Computed values

ZnTe (zinc telluride) by HSE12s → calculated energy gap 2.4 eV; vs lab value: band gap 2.2 eV (approximate)
Zr2HfN2 [Immm, #71] by PET-OMAD-S (machine-learned potential) → G_VRH 94.39 GPa, Young's modulus (Voigt–Reuss–Hill average) 241.9 GPa, νH 0.282, aggregate compressional wave velocity VP 5.809 km/s, transverse wave speed cT in a polycrystalline solid 3.203 km/s, ΘD (elastic) 440.5 K
Mo3CAs [Cmcm, #63] by GGA-PBEsol (remark: without LO-TO splitting) → highest-frequency Γ mode without LO–TO splitting 771 1/cm
SnAlCa6O2 [Fm-3m, #225], biaxially strained by +1.5% in the (001) plane by r²SCAN → volume 23 Å^3/atom
BiScNa2Se2S2 [P2/m, #10], biaxially strained by +1.5% in the (001) plane by v2-sregTM (remark: doubtful) → electron band mass 0.85 m₀
Mg2Pb5Se2Te5 [R3m, #160], biaxially strained by +0.5% in the (0001) plane by SevenNet-0 (machine-learned potential) → strain energy 0.261 meV/atom, mean in-plane normal stress in the tension-positive convention 0.268 GPa
HgCaGe [P6_3mc, #186] by SCAN (remark: doubtful: it includes the strain energy of another functional's geometry) → formation energy from the elements -0.6 eV per atom
Sn4PdPtBa2 [Amm2, #38] by MACE-MPA-0 (machine-learned potential) → bulk modulus B0 42 GPa
ZnCd3Mg2S6 [P2/m, #10] by mBJ → calculated smallest direct gap 2.207 eV
Fe5PtNi6 [Immm] by EAM (force field) → volume 11 Å^3/atom
O (oxygen) [P4_12_12, #92], at 6 gigapascals by DFT-LDA (remark: doubtful: it relaxed to a cell whose proportions differ from the given one's by over 8%) → total magnetic moment per atom 0.8 μB/atom
Pb2FeTaO6 (lead iron tantalate) [Pmm2, #25], under uniaxial strain of -1% in the [001] direction by HSE12s (remark: not the ground state) → maximum atom-resolved spin moment 4.333 μB; vs lab value: unstrained Pb2FeTaO6 (alloy, R3m): ordered moment 3.08 μB (for Fe, 10 K, neutron powder diffraction)
Na6Cs3SbAs2O12 [I222, #23] by GGA-PBEsol → electron band mass 0.50 m₀
2H-gallium(II) sulfide by rev-vdW-DF2 → calculated energy gap 1.4 eV; vs lab value: band gap 2.5 eV
Zn2CdO3 [P3m1, #156] by r²SCAN → volume 13 Å^3/atom
ordered MoTe1.75Se0.25 [Cm, #8], ε_biax = -3.6% in the (100) plane, all other strains zero by r2SCAN+rVV10 (remark: doubtful) → reciprocal of the direction-averaged inverse hole effective mass 0.799 m₀
NiTeMoO6 [P2_12_12, #18] by HSE (remark: not the ground state) → maximum atom-resolved spin moment 1.758 μB
PbZrO3 (PZO) [Amm2, #38] by SevenNet-l3i5 (machine-learned potential) → volume 15 Å^3/atom; vs lab value: volume 14.36 Å³/atom (diffraction)
AuCoTi4 [P4/mmm, #123] by GGA-PBEsol → density of states N(E) averaged over approximately EF ± 0.2 eV 0.651 states/eV per atom, spin polarization near the Fermi level -3.85 %, maximum atom-resolved spin moment 0.442 μB, MAE (positive for easy axis) -0.001 meV/atom, MAE density (easy axis if positive) -0.011 MJ/m³, atomic orbital magnetic moment (most magnetic element) 0.016 μB
CuCoIrNb [F-43m, #216] by r²SCAN → bulk modulus B0 247 GPa
RhKS2 [R3m, #160] by PET-OMAD-S (machine-learned potential) → lowest Γ-point phonon frequency excluding acoustic modes (imaginary reported as negative) 109.3 1/cm
MnCo7 [Fm-3m], at 3 GPa by GGA-PBEsol → total magnetic moment per atom 1.4 μB/atom
GaHg2NaS4 [I-42m, #121], biaxially strained by +2.25% in the (001) plane by HSE → volume 25 Å^3/atom
Y2InAlN4 [C2/m] by PET-OMat-S+D3(BJ) (machine-learned potential) → G_VRH 88.35 GPa, Young's modulus (Voigt–Reuss–Hill average) 226.5 GPa, νH 0.282, aggregate compressional wave velocity VP 6.796 km/s, transverse wave speed cT in a polycrystalline solid 3.746 km/s, ΘD (elastic) 537.2 K
HfAgScSe4 [Imma, #74] by HSE → electron band mass 0.32 m₀
CdMoHf2 [P4/mmm, #123], at the lattice parameters of Hf2MoIn by MACE-MPA-0 (machine-learned potential) → bulk modulus B0 129 GPa
Al3GaBP5 [R3m, #160] by PET-MAD-S 1.6 (machine-learned potential) (remark: without LO-TO splitting) → highest-frequency Γ mode without LO–TO splitting 701 1/cm
Pt3Sc2Mg2 [R-3m, #166] by DFT-LDA → calculated energy gap 0.0 eV
Ti5ZnGe2 [I4/mmm] by SevenNet-0 (machine-learned potential) → formation energy from the elements -0.4 eV per atom
rocksalt lanthanum antimonide by DFT-LDA → formation energy from the elements -1.3 eV per atom; vs lab value: formation enthalpy -261.1 kJ/mol, or -1.353 eV/atom (300 K, direct-reaction isoperibol calorimetry)
Rh8V [I4/mmm, #139], at 3 gigapascals by PET-OMAD-S (machine-learned potential) → volume 13 Å^3/atom
SrPd3Au2 [P6/mmm] by PBEsol+DMFT → maximum dynamically screened moment of a d shell in the paramagnetic state 0.034 μB, largest unscreened (instantaneous) d-shell local moment 0.576 μB, quasiparticle mass enhancement factor m*/mb 1.039